Computed values

r²SCAN+rVV10 predicts that rucklidgeite (Bi2PbTe4) [R-3m, #166] has a bulk modulus of 33 GPa. As measured, Bi2PbTe4 (R-3m) has a bulk modulus of 41.5 GPa (powder, synchrotron X-ray diffraction in a diamond anvil cell).

r2SCAN predicts that La4Ge3 [I-43d] has a bulk modulus of 52 GPa.

r²SCAN+rVV10 predicts that Sn5La12S28 [P1, #1] has a bulk modulus of 60 GPa.

r2SCAN gives Sr3Ta4O12F2 [R-3m] a bulk modulus of 145 GPa.

r2SCAN predicts that Cu2Ta [P6/mmm, #191] has a bulk modulus of 192 GPa.

r2SCAN predicts that In2TeSe2 [I41md] has a bulk modulus of 17 GPa.

r²SCAN+rVV10 predicts that MgZnS2 [I-42d] has a bulk modulus of 70 GPa.

r2SCAN gives Sn7GeO16 [Immm] a bulk modulus of 210 GPa.

r²SCAN+rVV10 predicts that Mg2ZnSe2S [Cmc21] has a bulk modulus of 59 GPa.

r²SCAN+rVV10 gives arsenopyrite-type RuSbTe a bulk modulus of 120 GPa.

r²SCAN+rVV10 gives W2Ag2O7 [P-1, #2] a bulk modulus of 78 GPa.

r2SCAN predicts that Pt2Cr [P4/mmm, #123] has a bulk modulus of 223 GPa.

r²SCAN+rVV10 predicts that Sc4Sb3 [I-43d, #220] has a bulk modulus of 78 GPa.

r2SCAN gives Ir2LaP [Cmcm, #63] a bulk modulus of 180 GPa.

r²SCAN+rVV10 gives Ba3Sn2O7 [I4/mmm] a bulk modulus of 131 GPa.

r²SCAN+rVV10 gives Y5Li3S8 [R-3m, #166] a bulk modulus of 69 GPa.

r2SCAN gives Pa3LiO8 [C2, #5] a bulk modulus of 157 GPa.

r2SCAN gives Cu7BiO12 [Im-3, #204] a bulk modulus of 205 GPa.

r²SCAN+U+rVV10 predicts that WFeLaCaO6 [P1, #1] has a bulk modulus of 158 GPa.

r2SCAN gives perovskite SrGeO3 a bulk modulus of 193 GPa. Experiment gives it a bulk modulus of 194 GPa (powder X-ray diffraction in a diamond anvil cell).

r2SCAN predicts that MoAs2O7 [P2_1/c, #14] has a bulk modulus of 21 GPa.

r²SCAN+rVV10 gives half-Heusler SnAuMg a bulk modulus of 83 GPa.

r²SCAN+rVV10 gives BaTi(AsO4)2 [C2/m] a bulk modulus of 61 GPa.

r²SCAN+rVV10 gives MnMg3Te4 [I-42m, #121] a bulk modulus of 40 GPa.